r²SCAN gives orthorhombic perovskite LaGaO3 a formation enthalpy of -2.97 eV/atom.
r²SCAN gives NdCoSi in P4/nmm a formation enthalpy of -0.65 eV/atom.
r²SCAN gives ZrNF in P2_1/c a formation enthalpy of -2.84 eV/atom.
r²SCAN gives MgAl2GeN4 in I-42m a formation enthalpy of -1.15 eV/atom.
r²SCAN gives double perovskite Sr2GdRuO6 a formation enthalpy of -2.70 eV/atom.
r²SCAN gives La2GaN3 in C2/c a formation enthalpy of -1.26 eV/atom.
r²SCAN gives Li2AgSn in F-43m a formation enthalpy of -0.37 eV/atom.
HSE gives SrCaGe in Pnma a formation enthalpy of -0.66 eV/atom.
r²SCAN predicts that 4H-Ag in P63/mmc has a formation enthalpy of 0.00 eV/atom.
r²SCAN+U gives Mn3MoO6 in R-3 a formation enthalpy of -2.00 eV/atom.
r²SCAN+U predicts that K2CrO3 in Cmc2_1 has a formation enthalpy of -1.99 eV/atom.
r²SCAN predicts that 14H-SiC in P3m1 has a formation enthalpy of -0.30 eV/atom. Experimentally, SiC (3C, F-43m) has a formation enthalpy of -62.7 kJ/mol (298 K).
r²SCAN+U predicts that Ba2TiSi2O8 in P4bm has a formation enthalpy of -3.35 eV/atom.
rev-vdW-DF2 predicts that BaCu in Cmcm has a formation enthalpy of -0.07 eV/atom.
r²SCAN predicts that Sb3O4F in P2/c has a formation enthalpy of -1.58 eV/atom.
r²SCAN+U predicts that Ni3TeO6 in R3 has a formation enthalpy of -1.26 eV/atom. Measurements on it find a formation enthalpy of -1265 kJ/mol (powder, 298 K, transpiration vapour pressure).
r²SCANh predicts that Sr3CdO4 in Pm-3m has a formation enthalpy of -2.50 eV/atom.
r²SCAN gives CaAu4Cd2 in I4/mmm a formation enthalpy of -0.50 eV/atom.
r²SCAN predicts that HfZr2Cu in Cmcm has a formation enthalpy of -0.05 eV/atom.
r²SCAN predicts that rock-salt CoO in Fm-3m has a formation enthalpy of -1.07 eV/atom. In experiments on it, the formation enthalpy is -56.9 kcal/mol (298 K).
r²SCAN predicts that 6H-perovskite Ba3MgRu2O9 has a formation enthalpy of -2.34 eV/atom.
HSE06+D3 gives ZnAlSbTe in R3m a formation enthalpy of -0.34 eV/atom.
r²SCAN+rVV10 gives Ru3PdGa4 in Pmmm a formation enthalpy of -0.47 eV/atom.
r²SCAN predicts that TiTaRu2 in Fm-3m has a formation enthalpy of -0.61 eV/atom.